{"compound": "indium orthotantalate", "space_group": "Cmmm", "method": "r2SCAN", "ΔHf [eV/atom]": -2.58}
{"compound": "Nb₂CAs MAX phase", "method": "r²SCAN+rVV10", "ΔHf [eV/atom]": -0.78}
{"compound": "CuSbTe", "space_group": "C2/m", "method": "r²SCAN+rVV10", "ΔHf [eV/atom]": -0.04}
{"compound": "NdCu₆In₆", "space_group": "Immm", "method": "r2SCAN", "ΔHf [eV/atom]": -0.20}
{"compound": "Ga₅P₃Te₃", "space_group": "Pmm2", "method": "HSE06", "ΔHf [eV/atom]": -0.43}
{"compound": "cubic pyrochlore cadmium niobate", "method": "r2SCAN", "ΔHf [eV/atom]": -2.35}
{"compound": "huntite-type lanthanum ferroborate", "method": "HSE06", "ΔHf [eV/atom]": -2.40}
{"compound": "schafarzikite-type NiSb₂O₄", "method": "r²SCAN+U+rVV10", "ΔHf [eV/atom]": -1.43}
{"compound": "Ag₂CdGeS₄", "space_group": "Pna2₁", "method": "r2SCAN", "ΔHf [eV/atom]": -0.45}
{"compound": "alpha-manganese(IV) oxide", "method": "r²SCAN+U", "ΔHf [eV/atom]": -1.83, "observed": "MnO2 (pyrolusite, P42/mnm): formation enthalpy -520.03 kJ/mol (298 K)"}
{"compound": "Th₃Al₄", "space_group": "Immm", "method": "r²SCAN+rVV10", "ΔHf [eV/atom]": -0.40}
{"compound": "Hf₄PdC₃", "space_group": "R3̄m", "method": "r2SCAN", "ΔHf [eV/atom]": -0.95}
{"compound": "SrNi₂BiSb", "space_group": "P2₁/m", "method": "r2SCAN", "ΔHf [eV/atom]": -0.45}
{"compound": "Zr₈In", "space_group": "Cmcm", "system": "treated as non-magnetic", "method": "r²SCAN+rVV10", "ΔHf [eV/atom]": -0.10}
{"compound": "Bi₆TeO₁₂", "space_group": "R3̄", "method": "r²SCANh", "ΔHf [eV/atom]": -1.24}
{"compound": "scandium sesquiselenide", "space_group": "Fddd", "method": "r2SCAN", "ΔHf [eV/atom]": -1.97}
{"compound": "Al₄GeO₈", "space_group": "C2/m", "method": "r2SCAN", "ΔHf [eV/atom]": -2.96}
{"compound": "Pt₈(SO₄)₇(SeO₄)", "space_group": "C2", "method": "HSE06", "ΔHf [eV/atom]": -0.90}
{"compound": "Sc2Te", "space_group": "P4/nmm", "method": "r2SCAN", "ΔHf [eV/atom]": -0.89}
{"compound": "TmGaS₃", "space_group": "Ama2", "method": "HSE06+D3", "ΔHf [eV/atom]": -1.56}
{"compound": "ilmenite sodium bismuthate(V)", "space_group": "R3̄", "method": "r²SCAN+rVV10", "ΔHf [eV/atom]": -1.33}
{"compound": "TaMoBC", "space_group": "Cmcm", "method": "r2SCAN", "ΔHf [eV/atom]": -0.66}
{"compound": "WCo₂₃Rh₂₄As₂₄", "space_group": "Pm", "method": "r2SCAN", "ΔHf [eV/atom]": -0.23}
{"compound": "MgHfF₆", "space_group": "Fm3̄m", "method": "r2SCAN", "ΔHf [eV/atom]": -4.00}
{"compound": "U₃Fe₂Si₇", "space_group": "Cmmm", "method": "r2SCAN", "ΔHf [eV/atom]": -0.43}
{"compound": "Ti₂Ta₃Mo₄", "space_group": "I4/mmm", "method": "r2SCAN", "ΔHf [eV/atom]": -0.14}
{"compound": "Ni2(TeO3)Cl2", "space_group": "P21/m", "method": "r²SCAN+U+rVV10", "ΔHf [eV/atom]": -1.13}
{"compound": "α-BaTi(PO₄)₂", "method": "r2SCAN", "ΔHf [eV/atom]": -2.97}
{"compound": "indium(III) phosphide", "system": "treated as non-magnetic", "method": "r2SCAN", "ΔHf [eV/atom]": -0.38, "observed": "InP (F-43m): formation enthalpy -75 kJ/mol (298 K, thermochemical tables)"}
{"compound": "Co₈Rh₁₅TiS₃₂", "space_group": "R3m", "method": "r2SCAN", "ΔHf [eV/atom]": -0.66}
{"compound": "SrBPO5", "space_group": "P3121", "method": "r2SCAN", "ΔHf [eV/atom]": -2.90}
{"compound": "CrSn₂₄Ge₇Te₃₂", "space_group": "R3m", "method": "r²SCAN+rVV10", "ΔHf [eV/atom]": -0.21}